First-principles data

Formula & Space group & Case & Method & Result & experimental value \\
\hline
Ga$_{2}$Al$_{3}$P$_{3}$As$_{2}$ (100) surface & Imm2 & thickness t = 4.0 Å & PBE0@PBE & calculated band gap 3.42 eV & - \\
Ti$_{3}$Co$_{3}$Si$_{2}$Ge & P$\bar{6}$ & - & PET-OMat-S (machine-learned potential) & bulk modulus K 173 GPa & - \\
2H-tungsten disulfide & P6$_{3}$/mmc & atomically thin sheet, 1-layer-thick film & r2SCAN & ionization potential (IP) 5.91 eV & WS2 (R3m): ionisation energy = 5.74 eV (film, 1 layer) \\
Ti$_{2}$CN & P4/mmm & V$_{\mathrm{N}}^{0}$, vs. pure elements, 32 atoms/cell & PBEsol & formation energy 2.99 eV & - \\